{"compound": "AlH3(N(CH3)3) adsorbed on Al-terminated Al3Ta(110)", "method": "optB88-vdW//rev-vdW-DF2", "remark": "the same calculation in rev-vdW-DF2 missed its lab check on binding energies", "Gibbs free energy change on adsorption (harmonic) at 200 °C and 10 Pa [eV]": -0.18, "Gibbs free energy change on adsorption (harmonic) at 300 °C and 10 Pa [eV]": 0.10, "Gibbs free energy change on adsorption (harmonic) at 400 °C and 10 Pa [eV]": 0.37}
{"compound": "the aqueous reaction H2O2 + GeF3(OSiH3) → GeF3(OOH) + SiH3(OH)", "system": "undissociated molecules at 1 mol/L in pure water, no explicit solvent", "method": "DLPNO-CCSD(T)/CBS//B3LYP-D4 plus ωB97M-V/SMD solvation", "remark": "checked against only a few measurements", "free energy of reaction ΔG_r (T = 25 °C) [kJ mol⁻¹]": 28.8}
{"compound": "dissociative (e,2e) reaction of gas-phase MoO2HCl leading to neutral Mo(O)HCl and the O⁺ ion", "method": "CCSD(T)//ωB97X-D3(BJ)", "remark": "not checked against measurements; some of this molecule's thresholds have a large triples correction", "thermodynamic threshold energy at 0 K [eV]": 19.91}
{"compound": "wurtzite GaN", "space_group": "P63mc", "system": "Y replacing Ga, neutral", "method": "HSE06 (partly with r²SCAN force constants) + T-matrix", "remark": "not checked against measurements; from a small supercell, whose images affect the defect strongly", "resonance frequency for phonon scattering [THz]": 3.1}
{"compound": "organosilicate glass (SiCOH) with one methyl group to each Si (modelled as Si22C22O33H66)", "system": "one HCl molecule, at one cell's bottleneck, centred 1.66 Å from the nearest atom of the undisturbed glass, closest contact H to H 1.85 Å", "method": "r²SCAN+rVV10", "remark": "not checked against measurements; the glass is a bond-switching model; a lower path may be missing", "permeation barrier (highest point on the lowest-barrier path through the glass, relative to the free gas) [eV]": 0.05, "activation energy for diffusion, from the most stable site to the top of the easiest path through the glass [eV]": 0.53, "permeation-barrier zero-point correction ΔE_ZPE [eV]": 0.03}
{"compound": "NiAl", "space_group": "Pm-3m", "system": "interstitial H", "method": "RPBE + defect scattering theory", "remark": "not checked against measurements", "dρ_0/dc (c → 0) [μΩ cm per at.%]": 1.48}
{"compound": "freestanding (100)-oriented ZrO2 thin film 6 cation layers thick, cut from the ferroelectric orthorhombic Pca2_1 phase", "system": "polar axis c, 1×2 cell, bare, doped with 2 Y for Zr and 1 O vacancy per 51 Å² cell, dopants in the second cation layer", "method": "r²SCAN on r²SCAN+rVV10 geometries", "remark": "not checked against measurements; the doped film is only metastable", "dopant formation energy with bixbyite Y2O3 as source and monoclinic ZrO2 as sink [eV per Y]": 0.549, "doping-induced change in the vacuum level difference (dopant-side surface minus opposite surface) [eV]": -0.40}
{"compound": "freestanding (110)-oriented film of rocksalt ZnO (Fm-3m, 5 cation layers thick)", "system": "bare", "method": "r²SCAN+rVV10", "remark": "not checked against measurements", "mean bond length in cation plane 1 from each surface, averaged over both sides [Å]": 2.077, "mean bond length in cation plane 2 from each surface, averaged over both sides [Å]": 2.107, "mean bond length in cation plane 3 from each surface, averaged over both sides [Å]": 2.140}
{"compound": "methyl-terminated amorphous SiO2 with residual OH (2.8 Si-CH3 and 1.4 OH per nm²), a model of SiOCH", "system": "reaction OH* + toluidine → C7H8N* + H2O (toluidine = p-toluidine), 1.45 nm² cell, gas at 10 Pa", "method": "transition-state theory on rev-vdW-DF2//r²SCAN+rVV10", "remark": "not checked against measurements; one patch of a glass that a learned potential made; the slab may have a lower form", "Arrhenius activation energy for desorption of the gaseous product at 250 °C [eV]": 0.19, "decadic logarithm of the rate constant for release of the gaseous product from the surface in s⁻¹ at 250 °C": 12.7}
{"compound": "sapphire (Al2O3)", "system": "Si replacing Al, in its lowest form at each charge", "method": "DD-r²SCAN", "remark": "not checked against measurements", "lowest eigenvalue of the elastic dipole tensor in charge state +1, with the Fermi level at the VBM (positive for lattice expansion) [eV]": -7.6, "elastic dipole tensor, middle principal component, q = +1, E_F at VBM, positive if the defect expands the lattice [eV]": -7.6, "P_max(q = +1, E_F = E_VBM), largest eigenvalue of the elastic dipole tensor (positive = expansion) [eV]": 1.3}
{"compound": "ZnCl2", "space_group": "P42/nmc", "method": "optB88-vdW//rev-vdW-DF2", "remark": "not checked against measurements; has imaginary modes", "formation enthalpy [eV per atom]": -1.35, "experiment": "ZnCl2 (Pna21): formation enthalpy -415.1 kJ/mol (at 298 K)"}
{"compound": "an extra Cu atom in hydrogenated amorphous carbon (a-C:H) with 36% H", "system": "charge -1, mean over cells' lowest sites", "method": "r²SCAN", "remark": "this method missed its lab check; the glass is a bond-switching model", "NN distance around Cu [Å]": 1.89}
{"compound": "neutral Ca atom interacting with a neutral Br atom in vacuum", "system": "lowest electronic state found, relative to the separate atoms", "method": "scalar-relativistic PBE0", "remark": "not checked against measurements", "E_int at R = 0.6 Å [eV]": 719.3, "E_int at R = 0.7 Å [eV]": 446.0, "E_int at R = 0.8 Å [eV]": 291.0, "E_int at R = 0.9 Å [eV]": 192.9, "E_int at R = 1 Å [eV]": 127.5, "E_int at R = 1.1 Å [eV]": 85.20}
{"compound": "gaseous Ru(PhEt)(dmbd)", "system": "name: (2,3-dimethylbutadiene)(ethylbenzene)ruthenium", "method": "binary-encounter-Bethe (BEB) theory on Hartree-Fock orbitals with an ωB97M-V threshold", "remark": "not checked against measurements; Hartree-Fock's electronic state may differ from DFT's", "maximum total electron ionization cross section σ_max [Å²]": 38.8, "peak position of the electron-impact ionization cross section [eV]": 74}
{"compound": "gas-phase reaction CoCl2 → CoCl + Cl", "method": "r²SCAN-D4//PBE0-D3(BJ)", "DH_298 (bond dissociation enthalpy) [kJ mol⁻¹]": 425.8}
{"compound": "4H-SiC(11-20)/SiO2 interface structure", "system": "Si atom (bonded to 4 O at 1.58 to 1.62 Å; 3.8 Å from the defect's centre; 3.3 Å into the amorphous SiO2 from the interface) at interstitial C (charge +2; 3.9 Å into the amorphous SiO2 from the interface) in a stack", "method": "r²SCAN ΔSCF on HSE06 geometries", "remark": "atoms' shifts narrowly missed their lab check; one small model of the interface; includes a wider rearrangement of the stack; not converged with the cell's size; the frozen core made Si's shifts 12% too large in test molecules", "E_B(Si 2p, with defect) − E_B(Si 2p, same atom without defect) [eV]": 0.18}
{"compound": "reaction H2* → 2 H* on Mo(110) precovered with 2.3 PhEt per nm²", "system": "1.75 nm² cell, PhEt: ethylbenzene", "method": "harmonic transition-state theory on optB88-vdW//rev-vdW-DF2", "remark": "the same calculation in rev-vdW-DF2 missed its lab check on clean surfaces' barriers", "lg(k_rev/s⁻¹) at 300 °C, site-normalised, unit coverages": 5.2, "base-10 logarithm of the reaction probability per incident gas molecule at 300 °C, if not blocked by the layer": 0.0}
{"compound": "the aqueous cleavage of the Si-N bond of Si(NH2)2(OH)-NH2 (a cluster model of silicon nitride) by water (helped by H3PO4)", "system": "3 further explicit waters, etchant at 1 mol/L, associative path", "method": "PBE0-D3(BJ)/SMD//B3LYP-D4", "remark": "this method missed its lab check; in ωB97M-V/SMD it lies below a neighboring minimum, so is no barrier from that side", "free energy of the second transition state (2 hydrogen transfers) with respect to the isolated reactants at 25 °C [kJ mol⁻¹]": -22.1}
{"compound": "a free-standing (100) film of 9 cation layers cut from rock salt (Fm-3m) MgO", "system": "bare", "method": "r²SCAN+rVV10", "remark": "not checked against measurements", "effective CN in cation plane 1, numbered from the surface inward and averaged over both faces": 5.0, "effective CN in cation plane 2, numbered from the surface inward and averaged over both faces": 6.0, "effective CN in cation plane 3, numbered from the surface inward and averaged over both faces": 6.0, "effective CN in cation plane 4, numbered from the surface inward and averaged over both faces": 6.0, "effective CN in cation plane 5, numbered from the surface inward and averaged over both faces": 6.0}
{"compound": "wurtzite AlN with 27.1% Sc on the cation sublattice", "system": "(0001) film at 0% biaxial strain, one quasi-random Al35Sc13N48 cell", "method": "HSE06 on r²SCAN+rVV10 geometries", "remark": "this method missed its lab check", "computed bandgap energy (counting any defect levels) [eV]": 4.79}
{"compound": "reaction Ti(N(CH3)2)Cp(NH)* → TiCp(NH)* + N(CH3)2* on N/Ti-terminated TiN(100)", "method": "harmonic transition-state theory on r²SCAN+rVV10//rev-vdW-DF2", "remark": "the same calculation in rev-vdW-DF2 missed its lab check on barriers", "log10 of the forward rate coefficient in s⁻¹ at 200 °C": -5.9, "log10 of the forward rate coefficient in s⁻¹ at 300 °C": -2.5, "log10 of the forward rate coefficient in s⁻¹ at 400 °C": -0.1, "lg(k_rev/s⁻¹) at 300 °C, site-normalised, unit coverages": 5.6}
{"compound": "5-layer stack of WS2 in AbA BcB AbA BcB CaC stacking", "system": "sites lettered from the bottom, anions in capitals", "method": "rev-vdW-DF2", "remark": "not checked against measurements", "computed bandgap energy [eV]": 1.08}
{"compound": "gas-phase dissociation CuCl(py)⁻ → Cu(py) + Cl⁻", "system": "py: pyridine", "method": "ωB97M-V//ωB97X-D3(BJ)", "remark": "not checked against measurements", "dissociation energy (T = 0 K) [eV]": 2.30}
{"compound": "the gas-phase reaction Ti(MeCp)H3 → Ti(MeCp)H2 + H", "method": "a collision-limit estimate on PBE0-D3(BJ)", "remark": "not checked against measurements", "upper-limit estimate of log10(k_∞ / s⁻¹) at T = 200 °C": -7.5, "upper-limit estimate of log10(k_∞ / s⁻¹) at T = 300 °C": -3.1, "upper-limit estimate of log10(k_∞ / s⁻¹) at T = 400 °C": 0.0}